{"formula": "Mn2RhIr", "sg": "P4/mmm", "xc": "r2SCAN", "calculated E_gap [eV]": 0.00}
{"formula": "Hf2Sn4Nb2O13", "sg": "P21", "xc": "r2SCAN", "calculated E_gap [eV]": 1.75}
{"formula": "C9S", "sg": "C2/m", "xc": "HSE06", "calculated E_gap [eV]": 0.97}
{"formula": "Cs3SmSb2", "sg": "P-43m", "xc": "HSE06", "remark": "4f levels left out", "calculated E_gap [eV]": 0.51}
{"formula": "Hf2Se5", "sg": "C2/m", "xc": "r²SCAN+rVV10", "calculated E_gap [eV]": 0.90}
{"formula": "CsK2Si2NH4F20", "sg": "P21", "xc": "r2SCAN", "calculated E_gap [eV]": 4.46}
{"formula": "RhC2O5", "sg": "P21/c", "xc": "r²SCAN+rVV10", "calculated E_gap [eV]": 0.60}
{"formula": "GaTi2SiN5", "sg": "P21/c", "xc": "r2SCAN", "calculated E_gap [eV]": 0.00}
{"formula": "FeRu", "sg": "Pm-3m", "xc": "r2SCAN", "calculated E_gap [eV]": 0.00}
{"formula": "NaLi2Ti3H3F18", "sg": "P1", "xc": "r²SCAN0", "calculated E_gap [eV]": 7.99}
{"formula": "HgGaTeSeBr", "sg": "Cm", "xc": "HSE06", "calculated E_gap [eV]": 2.05}
{"formula": "YNiTiS5", "sg": "P4/nmm", "xc": "r²SCAN+rVV10", "calculated E_gap [eV]": 0.00}
{"formula": "CsIO3", "sg": "R3m", "lab value": "band gap = 4.2 eV (powder)", "xc": "r²SCANh", "calculated E_gap [eV]": 4.29}
{"formula": "TeO3", "sg": "R-3c", "lab value": "band gap = 3.25 eV (VF3-type rhombohedral (phase I, beta-TeO3), powder)", "xc": "HSE06", "calculated E_gap [eV]": 3.02}
{"formula": "In3C2", "sg": "P-3m1", "xc": "r2SCAN", "calculated E_gap [eV]": 0.00}
{"formula": "Cu2Zn3S4", "sg": "P21", "xc": "r²SCAN+rVV10", "calculated E_gap [eV]": 0.89}